Computed values

Calculations on non-polar orthorhombic (Pbcn) HfO2 with Ti on 9.38% of the cation sites (stress-free, one quasi-random Hf29Ti3O64 cell) with r2SCAN+rVV10 yield an effective coordination number of Ti of 5.6, a mean bond length of Ti of 1.966 Å, an effective coordination number of Hf of 5.8, a mean bond length of Hf of 2.078 Å, an effective coordination number of O of 2.9 and a mean bond length of O of 2.065 Å.

With RPBE, we obtain for D022 Ga3Hf a lattice constant a of 3.9375 Å and a lattice constant c of 9.1746 Å. When it is measured, a = 3.878, c = 9.017 Å (polycrystal, powder X-ray diffraction).